Simulation summary

At the r2SCAN level, wurtzite BeO shows an elastic shear modulus of 167 GPa and a Young's modulus (Y) of 402 GPa. In the lab, it shows a shear modulus of 168 GPa (isotropic average of measured elastic constants) and a Young's modulus of 345 GPa (sintered ceramic). At the Boltzmann equation in r²SCAN level, GeSiO4 [P3_121] (temperature: 300) shows an average lattice thermal conductivity at 300 K from the Boltzmann transport equation with r2SCAN of 6.48 W/(m K), a 300 K lattice thermal conductivity (LTC) in the lowest-κ direction from r2SCAN Boltzmann transport calculations of 4.97 W/(m K), a max-to-min anisotropy ratio of the phonon thermal conductivity at 300 K from r²SCAN BTE calculations of 1.91, a mean relative phonon linewidth at 300 K (r2SCAN) of 1.5 % and a r2SCAN coherence fraction κC/(κP + κC) at 300 K of 5.67 %.